Simulation summary

formula, symmetry, system, functional, remark, calculated VBM–CBM gap [eV], experimental value
Bi3SbAsSe2, P-1, -, LDA, -, 0.00, -
SrS3, P-421m, "(100) surface, 6.7 Å film", GW (G0W0 from r2SCAN), -, 3.75, -
HfZrIrW3, R3m, -, GGA-PBEsol, -, 0.00, -
MnFeCoNi (100) surface, I-4m2, film 6.9 angstroms in thickness, HSE, -, 0.00, -
Rb2NiCl5, I4mm, -, GGA-PBEsol, -, 0.40, -
A-type yttrium oxide (10-11) surface, P-3m1, film 16.6 angstroms in thickness, HSE, -, 1.43, bulk Y2O3 (Ia-3): band gap = 5.6 eV (approximate value)
CaNbB4, P6/mmm, -, r2SCAN+D3(BJ), -, 0.00, -
TiW2 (001) surface, I4/mmm, film 19.0 angstroms in thickness, r2SCAN+SOC, -, 0.00, -
RbNaHg2Br6 (11-20) surface, R-3, film 3.6 angstroms in thickness, HSE12s+SOC, "doubtful: the cells may differ in a second way, such as a distortion that only some of them made, so their differences needn't come from the stated change", 4.14, -
Rh5Zn (101) surface, P4/mmm, film 7.8 angstroms in thickness, GGA-PBEsol, -, 0.00, -
YIr2B2, Fddd, -, HSE, -, 0.00, -
pyrite-type palladium disulfide, Pa-3, -, TPSS, -, 0.00, "PdS2 (Pbca): band gap = 0.8 eV (powder, upper end of quoted experimental range 0.7-0.8 eV)"
V2Sn (100) surface, I4/mmm, film 6.5 angstroms in thickness, HSE, -, 0.00, -
FeCo4, I4/m, -, HSE, -, 0.00, -
LaIr4B4 (001) surface, P42/n, film 7.9 angstroms in thickness, HSE, -, 0.00, -
Pd3CuZn (110) surface, Cmcm, film 7.9 angstroms in thickness, vdW-DF-cx, -, 0.00, -